Cs6GaSb3 (P21/m): calculated and measured properties

Volume. Calculations give 46.97 Å³/atom with DFT-PBE, 41.07 Å³/atom with HSE06+D3, 45.2 Å³/atom with DFT (r2SCAN), 45.84 Å³/atom with hybrid DFT (HSE06) and 43.28 Å³/atom with r2SCAN+rVV10. Measurements give 44.01 Å³/atom (diffraction).